DFT results

| Formula | Space group | System | measured | Functional | Remark | Lowest direct r2SCAN+G0W0 bandgap [eV] | E_g,dir − E_g (G0W0 on r2SCAN) [eV] |
|---|---|---|---|---|---|---|---|
| ottemannite (Sn2S3) | - | start: r²SCAN | - | G0W0@r2SCAN | - | 1.85 | 0.11 |
| trigonal NaRbAsH | P3m1, no. 156 | - | - | G0W0@r2SCAN | - | 2.49 | 0.27 |
| rhombohedral CsGeCl3 | R3m, no. 160 | - | - | G0W0@r2SCAN | - | 3.37 | 0.00 |
| monoclinic RbIO3 | Cc, no. 9 | start: r²SCAN | RbIO3 (R3m): band gap = 4.0 eV (powder) | G0W0@r2SCAN | - | 6.40 | 0.52 |
| Ga3AlSe4 | P3m1 | start: r²SCAN | - | G0W0@r2SCAN | - | 2.45 | 0.21 |
| 1T-Lu2CCl2 | P-3m1, no. 164 | - | - | G0W0@r2SCAN | - | 2.01 | 0.11 |
| monoclinic VZnNaO4 | Pc, no. 7 | - | - | G0W0@r2SCAN | - | 5.92 | 0.00 |
| orthorhombic ZnGeN2 | Pna21 | - | band gap = 3.2 eV | G0W0@r2SCAN | - | 3.45 | 0.00 |
| cubic GaRhNbLi | F-43m, no. 216 | start: r²SCAN | - | G0W0@r2SCAN | - | 1.29 | 0.60 |
| Ag2AlBSe4 | I-4 | - | - | G0W0@r2SCAN | - | 2.63 | 0.03 |
| double perovskite TaLuBa2O6 | - | - | - | G0W0@r2SCAN | - | 5.53 | 0.03 |
| KSnVO4 | Cmcm | start: r²SCAN | - | G0W0@r2SCAN | - | 3.94 | 0.07 |
| cubic NbLi3O4 | I-43m, no. 217 | - | - | G0W0@r2SCAN | - | 6.44 | 0.03 |
| orthorhombic PdCs2Sb2 | Cmcm, no. 63 | start: r²SCAN | - | G0W0@r2SCAN | - | 1.67 | 0.18 |
| monoclinic Hg2(OH)F3·H2O | Pm, no. 6 | - | - | G0W0@r2SCAN | - | 3.36 | 0.00 |
| betaII-ZnLi2SiO4 | - | - | - | G0W0@r2SCAN | - | 7.27 | 0.04 |
| tetragonal NaCsSe | P4/nmm, no. 129 | start: r²SCAN | - | G0W0@r2SCAN | - | 4.16 | 0.13 |
| trigonal ZrBa2Si2O8 | P-3, no. 147 | - | - | G0W0@r2SCAN | - | 6.74 | 0.12 |
| tetragonal Ga2PdSe4 | I4/m, no. 87 | start: r²SCAN | - | G0W0@r2SCAN | - | 2.47 | 0.06 |
| tetragonal Cs2TeO4 | P4122, no. 91 | start: r²SCAN | - | G0W0@r2SCAN | - | 4.87 | 0.03 |
| orthorhombic SrLiSb | Pnma, no. 62 | start: r²SCAN | - | G0W0@r2SCAN | - | 1.62 | 0.00 |
| cubic GaTl2KF6 | Fm-3m, no. 225 | start: r²SCAN | - | G0W0@r2SCAN | - | 7.75 | 0.00 |
| perovskite ScHoO3 | - | - | ScHoO3 (Pnma): band gap = 5.95 eV (film, ellipsometry) | G0W0@r2SCAN | 4f levels left out | 7.25 | 0.06 |
| orthorhombic HfCs2P2 | Ibam, no. 72 | - | - | G0W0@r2SCAN | - | 1.92 | 0.10 |